DFT results

Q: What does HSE03 give for Cs2Hg2Te3 (C2/m)?
A: The theoretical smallest direct gap is 0.798 eV.

Q: What does HSE06 give for InGa4Al2Sb7 (R3m)?
A: The theoretical smallest direct gap is 0.628 eV.

Task: estimate the HSEsol+SOC result for C2H6Hg2O6S2 (C2/c) (pressure: 4.5 GPa).
Answer: theoretical smallest direct gap 4.212 eV

Q: What does r2SCAN+rVV10 give for Sn2H2Cl4 (P21/c) (at 0.5 GPa)?
A: The theoretical smallest direct gap is 3.628 eV.

Task: estimate the LDA result for Ag3AsS4 (I-42m).
Answer: theoretical smallest direct gap 0.285 eV

Q: What does PBEsol give for SiO2 (I4/m)?
A: The theoretical smallest direct gap is 6.230 eV.
When SiO2 (P42/mnm) is measured, the optical gap is 8.75 eV (single crystal, 290 K, optical absorption threshold).

Q: What does PBEsol give for SrCa2As2 (P-3m1)?
A: The theoretical smallest direct gap is 1.739 eV.

Q: What does DD-RSH-CAM give for Cs2HfF4Cl2 (C2/m)?
A: The theoretical smallest direct gap is 9.928 eV.

Q: What does HSE06 give for LiYbO2 (R-3m) (remark: 4f levels left out)?
A: The theoretical smallest direct gap is 6.853 eV and the hole mass (harmonic mean over directions) is 1.595 m_e.

Q: What does HSE06+D3(BJ) give for La2GeCl2 (R-3m)?
A: The theoretical smallest direct gap is 0.949 eV.

Q: What does HSE06+D3 give for C2HgN2Se2 (P21/c) (-3% uniaxial strain along [010])?
A: The theoretical smallest direct gap is 3.348 eV, the energy relative to the unstrained cell is 0.882 meV/atom and the uniaxial stress, positive in tension is -0.338 GPa.

Q: What does HSE06 give for RbZnAuTe2 (Cmme)?
A: The theoretical smallest direct gap is 2.695 eV.

Q: What does HSE06 give for AuInS2 (P42/m)?
A: The theoretical smallest direct gap is 4.179 eV, the shear modulus (Hill average) is 4.37 GPa, the Young's modulus (Hill average) is 10.91 GPa, the elastic constant C11 is 10.64 GPa, the elastic constant C12 is -0.87 GPa and the elastic constant C13 is 3.48 GPa.

Q: What does PBEsol0 give for Cu2CaSiS3Se (Cm)?
A: The theoretical smallest direct gap is 3.575 eV.

Q: What does PBE0-1/3 give for Cs4Mg2Cd2Sb3As (Fmm2) (pressure: 0.5 GPa)?
A: The theoretical smallest direct gap is 2.042 eV.

Q: What does MGGAC give for In6AsSb5 (Pmm2)?
A: The theoretical smallest direct gap is 0.821 eV.

Task: estimate the r2SCAN+D3(BJ) result for C2H6Br5SeTa (Cmc21) (pressure: 4 GPa).
Answer: theoretical smallest direct gap 2.042 eV

Q: What does vdW-DF2 give for Cd5Zn2Se2Te5 (R3m) (remark: doubtful: the gap is so narrow that the bands may be crossed or inverted)?
A: The theoretical smallest direct gap is 0.039 eV.

Q: What does HSE06 give for Rb2SnH5F (I4mm)?
A: The theoretical smallest direct gap is 3.202 eV and the median energy of the optical transitions is 8.954 eV.

Task: estimate the SCAN result for chalcopyrite AgAlS2 ((100) plane strained biaxially by -2%).
Answer: theoretical smallest direct gap 2.510 eV
Experimentally, unstrained AgAlS2 (I-42d) has a band gap of 3.13 eV (single crystal, room-temperature gap).

Q: What does LDA give for Cs2CuAuCl2Br4 (I4/mmm) (uniaxial strain ε = -2% along [100])?
A: The theoretical smallest direct gap is 0.838 eV.

Q: What does LC-ωPBE give for SnZnSe2 (P3m1)?
A: The theoretical smallest direct gap is 5.043 eV.

Q: What does r2SCAN give for CsCaClBr2 (Cmcm)?
A: The theoretical smallest direct gap is 5.337 eV.

Task: estimate the HSE06+D3(BJ) result for SiSe2 (P-3m1).
Answer: theoretical smallest direct gap 1.867 eV and median energy of the optical transitions 5.939 eV

Task: estimate the sX-LDA result for Pt5S8Se2 (P-3m1).
Answer: theoretical smallest direct gap 1.069 eV

Task: estimate the DD-r2SCANH result for kyanite (Al2SiO5) (P-1) (+1% biaxial strain in the (001) plane) (remark: doubtful: a label or description may not fit the structure that was computed).
Answer: theoretical smallest direct gap 9.664 eV
Experimentally, unstrained Al2SiO5 (kyanite, P-1) has a band gap of 9.4 eV (300 K, normal-incidence specular reflectance).

Q: What does HSE06 give for CsBrCl6 (C2/m)?
A: The theoretical smallest direct gap is 2.914 eV.

Task: estimate the revPBE0 result for Hg3Zn5S6Te2 (P3m1) (uniaxial strain ε = +1% along [0001]).
Answer: theoretical smallest direct gap 1.228 eV, energy relative to the unstrained cell 0.707 meV/atom and uniaxial stress, positive in tension 0.938 GPa

Q: What does PBEsol give for SbGa3Se4Te2 (Cm) (uniaxial strain ε = +1.6% along [100])?
A: The theoretical smallest direct gap is 1.009 eV.

Task: estimate the HSE06 result for SrLiP (P63/mmc).
Answer: theoretical smallest direct gap 2.181 eV

Q: What does r2SCAN give for AgBiOSe (P4/nmm)?
A: The theoretical smallest direct gap is 0.928 eV.

Task: estimate the MN12-SX result for Sr2CoNbO6 (Fm-3m).
Answer: theoretical smallest direct gap 4.239 eV